Simulation summary

According to LDA, a gallium-on-silicon substitution (Ga_Si) (site 2 of 4) in monoclinic C₂Ge₅Si₇ (C2, monoclinic) (dopant: Ga, 14.3%) (remark: doubtful: the cell may not be fully relaxed) has a calculated maximum bandgap in the neighbourhood of the Fermi energy of 0.235 eV.
According to N12-SX, an aluminum-on-mercury substitution (Al_Hg) in rhombohedral Hg₂NiO₆Te (R3̄, rhombohedral) (1 of 8 replaced) (remark: not the ground state; doubtful: the moment doesn't fit the electron count, so bands are partly filled on this k-mesh) has a calculated maximum bandgap in the neighbourhood of the Fermi energy of 1.584 eV, a calculated E_gap (HOMO-LUMO) of 0.000 eV, a net spin magnetisation per cell of 7.25 Bohr magnetons and a maximum site-projected spin moment of 1.714 Bohr magnetons.
At the r²SCAN+rVV10 level, a neutral vacancy on the oxygen sublattice (V_O) (site 4 of 8) in monoclinic Mg₃O₈Sn₅ (Pm, monoclinic) (cell size N_atoms = 32) shows a calculated maximum bandgap in the neighbourhood of the Fermi energy of 0.655 eV and a calculated E_gap (HOMO-LUMO) of 0.655 eV.
According to LDA, orthorhombic H₂O₂Sr (Pnma, orthorhombic) has a calculated maximum bandgap in the neighbourhood of the Fermi energy of 3.895 eV and a calculated E_gap (HOMO-LUMO) of 3.895 eV.
At the DD-RSH-CAM level, a neutral vacancy on the selenium sublattice (V_Se) (site 1 of 5) in monoclinic Mo₂Se₅Te₃W₂ (Pm, monoclinic) (cell size N_atoms = 24) shows a calculated maximum bandgap in the neighbourhood of the Fermi energy of 0.955 eV and a calculated E_gap (HOMO-LUMO) of 0.955 eV.
According to HSE06, a lithium-on-zinc substitution (Li_Zn) (site 3 of 6) in trigonal Mg₂S₅Se₃Zn₆ (P3m1, trigonal) (1 of 18 replaced) has a calculated maximum bandgap in the neighbourhood of the Fermi energy of 2.633 eV and a calculated E_gap (HOMO-LUMO) of 0.000 eV.
At the HSE06 level, Pb substituting for S (site 2 of 3) in HfS3 (P21/m) (1 in 24) (remark: doubtful) shows a calculated maximum bandgap in the neighbourhood of the Fermi energy of 0.579 eV. Experimentally, undoped HfS3 (ZrSe3 type, P21/m) has an optical gap of 2.8 eV (optical absorption).
At the LDA level, a mercury-on-cadmium substitution (Hg_Cd) (site 1 of 2) in monoclinic CdS₂Zn (Cm, monoclinic) (1 of 8 replaced) shows a calculated maximum bandgap in the neighbourhood of the Fermi energy of 1.294 eV and a calculated E_gap (HOMO-LUMO) of 1.294 eV.
According to HSE06, a sodium-on-niobium substitution (Na_Nb) in fergusonite lutetium orthoniobate (1 of 4 replaced) has a calculated maximum bandgap in the neighbourhood of the Fermi energy of 2.760 eV, a calculated E_gap (HOMO-LUMO) of 2.760 eV, a net spin magnetisation per cell of 4 Bohr magnetons and a maximum site-projected spin moment of 0.838 Bohr magnetons.
At the HSEsol level, rhombohedral Ag₃AsO₄ (trisilver arsenate) (R3c, rhombohedral) shows a calculated maximum bandgap in the neighbourhood of the Fermi energy of 1.299 eV and a calculated E_gap (HOMO-LUMO) of 1.299 eV. Experimentally, Ag3AsO4 (P-43n) has a band gap of 1.55 eV (powder, diffuse reflectance).
According to r²SCAN+rVV10, a copper-on-cadmium substitution (Cu_Cd) (site 1 of 6) in orthorhombic Cd₈S₅SeTe₂ (Pmm2, orthorhombic) (1 of 16 replaced) has a calculated maximum bandgap in the neighbourhood of the Fermi energy of 0.725 eV and a calculated E_gap (HOMO-LUMO) of 0.000 eV.
At the HSE06 level, neutral fluorine at an interstitial site (Fᵢ) in triclinic Cd₅Se₃Te₄Zn₂ (P1, triclinic) (cell size N_atoms = 28) shows a calculated maximum bandgap in the neighbourhood of the Fermi energy of 1.603 eV and a calculated E_gap (HOMO-LUMO) of 0.000 eV.
At the LDA+U level, a silver-on-magnesium substitution (Ag_Mg) in monoclinic magnesium wolframate (1 of 4 replaced) (remark: doubtful: the moment doesn't fit the electron count, so bands are partly filled on this k-mesh) shows a calculated maximum bandgap in the neighbourhood of the Fermi energy of 2.092 eV and a calculated E_gap (HOMO-LUMO) of 0.000 eV. Experiment gives undoped MgWO4 (wolframite, monoclinic, P2/c) a band gap of 4.06 eV.
According to optB88-vdW, Pb substituting for Na in KNaTa2O6 (Fm-3m) (1 in 4) has a calculated maximum bandgap in the neighbourhood of the Fermi energy of 2.418 eV and a calculated E_gap (HOMO-LUMO) of 0.000 eV.
According to HSE06, monoclinic Ag₂CdSe₂SiTe₂ (C2, monoclinic) has a calculated maximum bandgap in the neighbourhood of the Fermi energy of 1.303 eV and a calculated E_gap (HOMO-LUMO) of 1.303 eV.
According to HSE06, N substituting for O (site 3 of 6) in CsAuI4O12 (C2) (8.33% N) has a calculated maximum bandgap in the neighbourhood of the Fermi energy of 2.893 eV, a calculated E_gap (HOMO-LUMO) of 2.893 eV, a net spin magnetisation per cell of 1 Bohr magnetons and a maximum site-projected spin moment of 0.739 Bohr magnetons. In the lab, undoped CsAuI4O12 (C2) shows a band gap of 2.6 eV.
At the r2SCAN level, a barium-on-potassium substitution (Ba_K) in cubic AlH₆K₂Li (1 of 8 replaced) shows a calculated maximum bandgap in the neighbourhood of the Fermi energy of 3.041 eV and a calculated E_gap (HOMO-LUMO) of 0.000 eV.
At the PBEsol0 level, a neutral As vacancy (site 4 of 5) in GaAl5As5Sb (Pm) (48-atom cell) shows a calculated maximum bandgap in the neighbourhood of the Fermi energy of 1.055 eV, a calculated E_gap (HOMO-LUMO) of 1.055 eV, a net spin magnetisation per cell of 1 Bohr magnetons and a maximum site-projected spin moment of 0.056 Bohr magnetons.
At the HSE06 level, MnSb2S4 (P-1) (remark: not the ground state) shows a calculated maximum bandgap in the neighbourhood of the Fermi energy of 1.717 eV, a calculated E_gap (HOMO-LUMO) of 1.717 eV and a maximum site-projected spin moment of 4.484 Bohr magnetons. When MnSb2S4 (phase not stated) is measured, the band gap is 1.0 eV (600 to 750 K, thermal gap, electrical conductivity).
According to SOGGA, Zn substituting for B in Ag2AlBS4 (I-4) (1 in 5) has a calculated maximum bandgap in the neighbourhood of the Fermi energy of 2.027 eV and a calculated E_gap (HOMO-LUMO) of 0.000 eV.
At the DD-RSH-CAM level, a phosphorus-on-magnesium substitution (P_Mg) in LiNbO3-type magnesium titanium trioxide (1 of 8 replaced) (remark: doubtful) shows a calculated maximum bandgap in the neighbourhood of the Fermi energy of 2.553 eV. Measurements on undoped MgTiO3 (geikielite, R-3) find a band gap of 3.7 eV.
According to HSE06, a neutral tellurium-on-sulfur antisite defect (Te_S) (next to 4 Cd) in trigonal Cd₃S₃TeZn (P3m1, trigonal) (cell size N_atoms = 32) has a calculated maximum bandgap in the neighbourhood of the Fermi energy of 0.748 eV and a calculated E_gap (HOMO-LUMO) of 0.748 eV.
At the PBEsol level, a neutral vacancy on the hafnium sublattice (V_Hf) (4-fold site) in tetragonal Hf₂NbO₈Sc (I4̄, tetragonal) (cell size N_atoms = 24) shows a calculated maximum bandgap in the neighbourhood of the Fermi energy of 2.833 eV and a calculated E_gap (HOMO-LUMO) of 0.000 eV.
According to GW (G0W0@r²SCAN), Sc2GaAl2N5 (R-3m) has a calculated maximum bandgap in the neighbourhood of the Fermi energy of 2.488 eV and a calculated E_gap (HOMO-LUMO) of 2.488 eV.
At the HSE06 level, In8PCAs6 (Amm2) (middle pair) shows a calculated maximum bandgap in the neighbourhood of the Fermi energy of 0.449 eV and a calculated E_gap (HOMO-LUMO) of 0.000 eV.
According to HSE06, a phosphorus-on-sulfur substitution (P_S) (6-fold site) in orthorhombic BaCuS₃Sc (Cmcm, orthorhombic) (1 of 18 replaced) has a calculated maximum bandgap in the neighbourhood of the Fermi energy of 1.551 eV and a calculated E_gap (HOMO-LUMO) of 0.000 eV. When BaCuS3Sc (Cmcm) is measured, the optical gap is 2.06 eV (at an unstated temperature, by diffuse reflectance, on a powder).
At the HSE06 level, a boron-on-silicon substitution (B_Si) in tetragonal GeP₄SiZn₂ (I4̄, tetragonal) (1 of 4 replaced) shows a calculated maximum bandgap in the neighbourhood of the Fermi energy of 1.785 eV and a calculated E_gap (HOMO-LUMO) of 0.000 eV.
According to B3LYP, a tungsten-on-copper substitution (W_Cu) in tetragonal CuN₂P (I4̄2d, tetragonal) (1 of 8 replaced) (remark: doubtful) has a calculated maximum bandgap in the neighbourhood of the Fermi energy of 1.100 eV, a net spin magnetisation per cell of 1 Bohr magnetons and a maximum site-projected spin moment of 0.732 Bohr magnetons.
According to PBE0, YHBr2 (R3m) has a calculated maximum bandgap in the neighbourhood of the Fermi energy of 5.329 eV and a calculated E_gap (HOMO-LUMO) of 5.329 eV.
At the M11 level, a neutral vacancy on the oxygen sublattice (V_O) (site 2 of 3) in monoclinic Ge₃O₈Sn (C2/m, monoclinic) (cell size N_atoms = 36) shows a calculated maximum bandgap in the neighbourhood of the Fermi energy of 8.112 eV and a calculated E_gap (HOMO-LUMO) of 8.112 eV.
At the r²SCAN+D3(BJ) level, a neutral vacancy on the selenium sublattice (V_Se) (site 1 of 5) in monoclinic HfSe₁₀Zr₄ (C2/m, monoclinic) (cell size N_atoms = 30) (remark: doubtful: the moment doesn't fit the electron count, so bands are partly filled on this k-mesh) shows a calculated maximum bandgap in the neighbourhood of the Fermi energy of 0.839 eV and a calculated E_gap (HOMO-LUMO) of 0.000 eV.
According to DD-RSH-CAM, a neutral copper-on-sulfur antisite defect (Cu_S) in orthorhombic Cu₂GeS₂Se₂Zn (Fmm2, orthorhombic) (cell size N_atoms = 40) has a calculated maximum bandgap in the neighbourhood of the Fermi energy of 0.670 eV, a calculated E_gap (HOMO-LUMO) of 0.670 eV, a net spin magnetisation per cell of 1 Bohr magnetons and a maximum site-projected spin moment of 0.111 Bohr magnetons. Measurements on Cu2GeS2Se2Zn (alloy, I-4) find a band gap of 1.69 eV (film, external quantum efficiency edge).